HfZrTiS6 (space group P3m1) by PET-OMat-S+D3(BJ) (machine-learned potential) (remark: without LO-TO splitting) → highest phonon wavenumber at q = 0 (without LO–TO splitting) 361 1/cm
inverse perovskite Ca<sub>3</sub>SnO by AM05+SOC → calculated band gap 0.00 eV
cubic Ti<sub>6</sub>Sn<sub>2</sub>O (space group Fm-3m) by PBEsol → lowest optical phonon frequency at Γ (imaginary shown as negative) 94.72 1/cm
tetragonal NiSn<sub>4</sub> (space group I4/mmm), (001) plane strained biaxially by +1.2% by HSE06 (remark: without LO-TO splitting) → highest phonon wavenumber at q = 0 (without LO–TO splitting) 162 1/cm
ilmenite-type MgGeO<sub>3</sub>, (10-10) plane strained biaxially by +3% by MACE-MPA-0+D3(BJ) (machine-learned potential) → mean atomic volume 10.3 A^3/atom [experimental value: unstrained MgGeO3 (R-3): volume 9.67 Å³/atom (diffraction)]
B2 RuAl (space group Pm-3m) by PET-MAD-S 1.6 (machine-learned potential) → mean atomic volume 13.2 A^3/atom [experimental value: volume 13.39 Å³/atom (diffraction)]
cubic TiRu<sub>3</sub> (space group Pm-3m) by r2SCAN → c<sub>44</sub> 145.1 GPa, Poisson's ratio (Voigt–Reuss–Hill average) 0.319, polycrystalline P-wave velocity 6.336 km/s, isotropic aggregate V<sub>S</sub> 3.265 km/s, Debye temperature Θ<sub>D</sub> from the average sound velocity 451.1 K
Sc2TiN3 (space group Immm) by HSE12s → calculated band gap 0.00 eV